{"formula": "NdNi4Cu", "sg": "Cmmm", "case": "+1.5% equibiaxial strain in (001)", "xc": "PBEsol", "remark": "doubtful: the cells may be in different spin or electronic states, so their differences needn't come from the stated change", "distance from neodymium to the closest atom in its first coordination shell [Å]": 2.793}
{"formula": "dibarium silicate", "sg": "P21/m", "case": "under biaxial strain of -3.6% in the (100) plane, other dimensions fixed", "xc": "r²SCAN", "remark": "doubtful: two programs disagree under PBEsol", "strain energy [meV/atom]": 22.47}
{"formula": "K2NaNF6", "sg": "Fm-3m", "xc": "AK13", "average electron effective mass [m0]": 2.83}
{"formula": "Ta5WNb6", "sg": "Immm", "xc": "PBEsol", "computed bandgap [eV]": 0.0}
{"formula": "CuHg2InS4", "sg": "Pmn21", "xc": "HSE06", "computed lowest direct band-gap energy E_dir [eV]": 0.775}
{"formula": "HfTiN2O", "sg": "I4mm", "xc": "PBEsol", "bulk modulus K [GPa]": 167}
{"formula": "Fe3GeN", "sg": "Cmcm", "xc": "PBEsol", "V/N [A^3/atom]": 10}
{"formula": "Nb3MoC4", "sg": "I4/mmm", "xc": "PBEsol", "V/N [A^3/atom]": 11}
{"formula": "HfFe2Al", "sg": "Fm-3m", "xc": "LDA", "average DOS within approximately ±0.2 eV of the Fermi level [states/eV per atom]": 1.172, "mean carrier speed at the Fermi energy [10⁵ m/s]": 2.079}
{"formula": "InGa3AlSb5", "sg": "Cm", "case": "+3% strain applied along the [1-100] axis", "xc": "r²SCAN", "longest center-to-vertex distance in the In coordination polyhedron [Å]": 2.827, "average strain perpendicular to the loading direction [%]": -0.654}
{"formula": "CrPt6Bi", "sg": "P4/mmm", "xc": "PBEsol", "total magnetic moment per atom [Bohr magnetons per atom]": 0.4}
{"formula": "Cs2FeSe2O6", "sg": "R-3m", "xc": "HSE06", "maximum spin magnetic moment on a single atom [μ_B]": 3.700}
{"formula": "PdPt5", "sg": "C2/m", "case": "at 5 GPa", "xc": "PBEsol", "average DOS within approximately ±0.2 eV of the Fermi level [states/eV per atom]": 1.720}
{"formula": "Fe5Sn4Si", "sg": "P4/mmm", "xc": "HSE06", "total magnetic moment per atom [Bohr magnetons per atom]": 0.9}
{"formula": "lanthanum monosilicate", "sg": "C2/c", "case": "+3% equibiaxial strain in (001)", "experimental value": "unstrained La2SiO5 (P21/c): refractive index 1.855 (at 589 nm, middle principal value)", "xc": "PBEsol", "min. optical phonon freq. at Γ (imag. as negative) [cm-1]": 55.30, "average electronic part of the relative permittivity": 3.562, "directionally averaged long-wavelength refractive index": 1.887}
{"formula": "CoCu", "sg": "P-6m2", "case": "at 2 GPa", "xc": "LDA", "remark": "doubtful: it includes the strain energy of another functional's geometry", "enthalpy relative to the P3m1 phase [meV/atom]": 103.2}
{"formula": "HfTaS2Se2", "case": "sheet, +4.8% biaxial strain in its plane", "xc": "PBEsol", "work function φ [eV]": 5.0}
{"formula": "stibnite antimony(III) sulfide", "case": "+1.5% strain applied along the [001] axis", "experimental value": "unstrained Sb2S3 (Pnma): smallest direct gap 1.72 eV (single crystal, direct, optical absorption)", "xc": "HSE06+D3(BJ)", "computed lowest direct band-gap energy E_dir [eV]": 1.994}
{"formula": "KSnAs", "sg": "P63mc", "case": "+2% biaxial strain in the (10-10) plane", "experimental value": "unstrained KSnAs (P63mc): volume 31.21 Å³/atom (diffraction)", "xc": "r²SCAN", "V/N [A^3/atom]": 33}
{"formula": "C3H5NS2", "sg": "P-1", "experimental value": "volume 11.34 Å³/atom (120 K, diffraction)", "xc": "rVV10", "V/N [A^3/atom]": 11}
{"formula": "CoInPd4", "sg": "Pm", "xc": "LDA", "average DOS within approximately ±0.2 eV of the Fermi level [states/eV per atom]": 1.030, "spin polarisation near the Fermi level [%]": -55.46, "maximum spin magnetic moment on a single atom [μ_B]": 1.838}
{"formula": "CaLiGa3", "sg": "I-4m2", "xc": "r²SCAN", "ΔEf [eV per atom]": -0.5}
{"formula": "Mn6FeAlO2", "sg": "Fm-3m", "xc": "MS-B86bl", "ΔEf [eV per atom]": -0.3}
{"formula": "CsNa2NbO4", "sg": "I-42m", "xc": "r²SCAN", "average electron effective mass [m0]": 0.63}